Calculations on ordered InP$_{0.8}$As$_{0.2}$(11$\bar{2}$0) (R3m) (4.2 Å film) with DFT-PBE yield an ionization energy of 5.35 eV. Calculations on neutral V$_{\mathrm{Si}}$ (site 5 of 5) in NbW$_2$GeSi$_5$ (Cm) (27-atom cell) with rev-vdW-DF2 yield a D(E) averaged from about 0.4 eV below to about 0.4 eV above E$_F$ of 0.361 states/eV per atom. Calculations on neutral Sb$_{\mathrm{i}}$ in ordered InAs$_{0.5}$Sb$_{0.5}$ (P3m1) (36-atom cell) with DFT (LDA) (remark: doubtful) yield a total spin moment m$_s$ of the cell of 0.000 Bohr magnetons and a largest local spin magnetic moment μ$_{spin}$ of 0.000 Bohr magnetons. With DFT-PBEsol, we obtain for Pt$_2$Ni$_3$ (C2/m) a net spin moment of 0.58 Bohr magnetons per atom. With DFT-PBE, we obtain for K$_2$PbP$_3$ (R$\bar{3}$m) an enthalpy of formation of 0.03 eV per atom. With DFT-PBEsol, we obtain for HfNbCN (R3m) a length of lattice vector a of 3.167 Å, a length of lattice vector c of 15.60 Å, a crystal density of 10.94 g cm⁻³, an average nearest-neighbour interatomic distance of 2.229 Å and a smallest interatomic separation of 2.208 Å. With DFT (r2SCAN), we obtain for a slab model of the (11$\bar{2}$0) surface of AlBN$_2$ (about 8 Å thick ({110} on the underlying cubic axes), with Sb for the outermost Al) a calculated bandgap energy of 2.99 eV. With rVV10, we obtain for MoO$_3$-II (P2$_1$/m) (remark: doubtful) an electron effective mass of 0.96 mₑ. With DFT-PBE, we obtain for Al$_2$GaP$_2$As(010) (Imm2) (11.7 Å film) (remark: doubtful: it includes the strain energy of another functional's geometry) a surface energy γ of 0.93 J m-2. With DFT (LDA), we obtain for TaNbC2 (P4/mmm) a D(E) averaged from about 0.2 eV below to about 0.2 eV above E$_F$ of 0.335 states/eV per atom and an avg. Fermi velocity v$_F$ of 8.684 10⁵ m/s. Calculations on ordered W$_{0.25}$Mo$_{0.75}$S$_{1.5}$Se$_{0.5}$ (Pm) with hybrid DFT (HSE06) yield a calculated largest E$_g$ near the Fermi energy of 1.289 eV and a calculated gap between the highest occupied and lowest unoccupied levels of 1.289 eV. Calculations on trigonal Te with PBE+D3 yield a calculated bandgap energy of 0.00 eV. Experimentally, Te (P3121) has a band gap of 0.33 eV (298 K). Calculations on P$_{\mathrm{Se}}$ (site 2 of 3) in ordered WS$_{0.5}$Se$_{1.5}$ (P3m1) (1 in 12) with rev-vdW-DF2 yield a substitution energy of 1.07 eV. Calculations on a sheet of ZrNCl (R-3m) (1 layer) with rev-vdW-DF2 yield a calculated min. direct gap of 2.117 eV. In the lab, bulk ZrNCl (R-3m) shows a smallest direct gap of 3.4 eV (at an unstated temperature, by optical absorption). With MACE-MPA-0 (machine-learned potential), we obtain for Cu$_3$Al$_2$(001) (C2/m) (8.5 Å film) a surface energy γ of 1.39 J m-2. With DFT-PBE, we obtain for Bi substituting for Si in Si2N2O (Cmc21) (8.33% Bi) a length of lattice vector a of 9.215 Å, a b-axis length of 5.608 Å, a length of lattice vector c of 4.971 Å, an average distance from the dopant site to its 4 nearest neighbors of 2.164 Å and an atomic volume change ΔΩ/Ω$_0$ of 4.552 %. Calculations on a 2D sheet of Bi$_2$Te$_2$S (R3m) (1 layer) with DFT (LDA) yield an orientationally averaged effective hole mass (harmonic average) of 0.686 mₑ. Calculations on As$_{\mathrm{S}}$ in orthorhombic SiS$_2$ (Ibam) (1 in 24) with PBE+D3(BJ) yield a length of lattice vector a of 5.298 Å, a b-axis length of 9.715 Å, a length of lattice vector c of 5.536 Å, an average distance from the dopant site to its 2 nearest neighbors of 2.355 Å and an atomic volume change ΔΩ/Ω$_0$ of 0.188 %. With DFT-PBEsol, we obtain for MgZnCdO3 (Cm) an electron effective mass of 0.17 mₑ. With DFT-PBE, we obtain for Zn substituting for Al in Ti4CdAlC2 (P-6m2) (1 in 4) a D(E) averaged from about 0.4 eV below to about 0.4 eV above E$_F$ of 0.592 states/eV per atom. With PET-MAD-S 1.6 (machine-learned potential), we obtain for ordered Sn$_{0.125}$Ge$_{0.375}$Si$_{0.5}$C (R3m) a modulus of rigidity (Hill average) of 155.6 GPa, a Hill-averaged Young's modulus of 366.8 GPa, a single-crystal elastic constant C11 of 428.8 GPa, a single-crystal elastic constant C12 of 91.75 GPa, a single-crystal elastic constant C13 of 52.49 GPa and a single-crystal elastic constant C33 of 461.7 GPa. With DFT-PBEsol, we obtain for ZrSnSiGeO$_8$ (Pmmm) a cell volume per atom of 10.7 A^3/atom. With DFT-PBE, we obtain for the (110) surface of zinc-blende ZnS (F-43m) (3.9 Å film) an ionization energy of 6.13 eV. Experiment gives it an ionisation energy of 7.5 eV ((110) face, photoemission). With DFT-PBEsol, we obtain for In$_2$AlP$_2$As (P3m1) a polycrystalline shear wave velocity of 2.765 km/s and a θ$_D$ from elastic constants of 316.3 K. Calculations on MoSi2-type Zr$_2$Pd(100) (6.6 Å film) with WC yield a vacuum work function of 3.47 eV. With DFT (r2SCAN), we obtain for Zr$_4$Ni$_3$PdSn$_4$ (P$\bar{4}$3m) a cell volume per atom of 19.7 A^3/atom. Calculations on SiC(10$\bar{1}$0) (P6$_3$/mmc) (4.9 Å film) with DFT (LDA) (remark: doubtful: it includes the strain energy of another functional's geometry) yield a surface energy γ of 3.05 J m-2. When SiC (hexagonal, P63mc) is measured, the mean surface energy is 3 J/m². Calculations on BaCaZnN$_2$ (Cmcm) with DFT (r2SCAN) yield a calculated bandgap energy of 1.07 eV. With DFT (r2SCAN), we obtain for AlZr(11$\bar{2}$0) (P$\bar{6}$m2) (7.7 Å film) (remark: doubtful: it includes the strain energy of another functional's geometry) a surface energy γ of 1.31 J m-2. With WC, we obtain for HfTa$_2$C$_3$ (P$\bar{3}$m1) a D(E) averaged from about 0.4 eV below to about 0.4 eV above E$_F$ of 0.286 states/eV per atom. Calculations on Zr$_3$Te$_2$S (R32) with HSE03 (remark: doubtful: the step to a band edge, which was taken from another method's bands, may not hold here) yield a calculated bandgap energy of 0.00 eV. With DFT (r2SCAN), we obtain for Ta$_6$Mo(001) (C2/m) (14.5 Å film) a vacuum work function of 3.77 eV.